| Compound | Symmetry | Case | observed | Method | Remark | Result |
|---|---|---|---|---|---|---|
| W$_{5}$Ta$_{6}$Ti | Immm | - | - | DFT (PBEsol) | - | minimum optical phonon frequency ω$_{min}$ at the Γ point (imaginary modes negative) 110.5 cm⁻¹ |
| CrCu$_{2}$S$_{4}$ | - | substitutional Au impurity at the Cu site in a sheet, site fraction 1/8 | - | r2SCAN+rVV10 | - | substitutional energy 1.2 eV |
| ZnCdSe$_{2}$ | I$\bar{4}$2d | neutral Zn on the Cd site, calculated in a cell of 32 atoms | undoped ZnCdSe2 (alloy, F-43m): band gap = 2.1 eV (experimental value quoted from Adachi's 2009 compilation) | DFT (LDA) | - | calculated maximum gap around the Fermi energy 0.724 eV; calculated energy gap between occupied and unoccupied states 0.724 eV |
| Nb4V2Mo3 | P-3m1 | (0001) surface, 16.3 Å film | - | DFT (PBEsol) | - | DOS within ~0.2 eV of E$_{F}$ 0.886 states/eV per atom |
| SiGe | P$\bar{4}$m2 | - | - | DFT (r2SCAN) | - | lattice parameter a 3.928 angstrom; c lattice constant 11.08 angstrom |
| Zr$_{2}$S$_{3}$Se | Pmn2$_{1}$ | sheet, layer number N = 1 | ZrS1.5Se0.5 (alloy, P-3m1): ionisation energy = 6.74 eV ((001) face, photoemission threshold) | HSE06+D3 | - | ionization potential (IP) 6.7 eV |
| Ca4ZnAl | P4/mmm | (110) surface, 7.8 Å film | - | hybrid DFT (HSE06) | doubtful: it includes the strain energy of another functional's geometry | surface energy per unit area 0.6 J/m² |
| (100)-oriented HgZrS$_{2}$ surface | C2/c | 15.5 Å thick | - | HISS | - | calculated bandgap energy 0.0 eV |